Calculated properties

optB86b-vdW gives orthorhombic Sr2Cu2Al in #71 a density of states within about 0.2 eV of the Fermi level of 0.618 states/eV per atom.
HSE06 predicts that rhombohedral calcium hafnate in #161 (remark: doubtful: two programs disagree under PBEsol) has a formation energy of -3.5 eV/atom. Measurements on CaHfO3 (Pnma) find a formation enthalpy of -433 kcal/mol (298 K).
HSE06 predicts that hexagonal ordered Na0.5Li0.5O in #187 (remark: doubtful: the cell and its end members may not have kept one structure) has an energy of mixing from LiO and NaO in the P-6m2 structure of 193.1 meV/atom.
SevenNet-0 (machine-learned potential) predicts that orthorhombic YZrB4 in #71 has a volume of 11 Å³/atom.
PBEsol predicts that orthorhombic ordered Mg0.25Hg0.75S0.25Te0.75 in #38 (remark: without LO-TO splitting) has a highest zone-center phonon of 269 cm-1.
PBEsol gives monoclinic IrAgCu3 in #8 (+1.2% biaxial strain in the (001) plane) a density of states within about 0.2 eV of the Fermi level of 0.540 states/eV per atom, an energy relative to the unstrained cell of 4.480 meV/atom and a mean in-plane stress, positive in tension of 4.351 GPa.
GFN1-xTB (tight binding) gives hexagonal boron nitride in #187 (+1.5% uniaxial strain along [0001]) (remark: without LO-TO splitting) a highest zone-center phonon of 1255 cm-1. As measured, unstrained BN (hexagonal, P63/mmc) has a highest zone-centre phonon of 1370 cm⁻¹ (Lorentz oscillator parameters from literature infrared data).
SCAN gives cubic Cu3ZnN in #221 a density of states within about 0.2 eV of the Fermi level of 0.403 states/eV per atom.